Computed values

FePt (space group R-3m) by revTPSS -> magnetic moment per atom 1.61 μB/atom [measured: FePt (P4/mmm): saturation moment per atom = 1.7 μB (magnetization)]
Co3NiB2 (space group Fmm2) by vdW-DF-cx -> magnetic moment per atom 0.39 μB/atom
MoNiGe4 (space group R-3m) by WC -> near-Fermi-level density of states (DOS, window half-width ≈ 0.2 eV) 0.459 states/eV per atom
IrNiGe2 (space group Pmn2_1), +1% biaxial strain in the (001) plane by DFT (PBEsol) -> distance from Ge to its farthest first-shell neighbor 2.577 angstrom, strain along the (001) plane normal -1.167 %